DFT (PBEsol) predicts that Y2O3 [R-3c, rhombohedral] has a V/N of 14.3 Å3/atom. In experiments on Y2O3 (Ia-3), the volume is 14.87 Å³/atom (diffraction).
DFT (PBEsol) predicts that a neutral N interstitial in ScTaC2 [R-3m, rhombohedral] (28 atoms per supercell) has a N(E) within ~0.4 eV of EF of 0.214 states/eV per atom.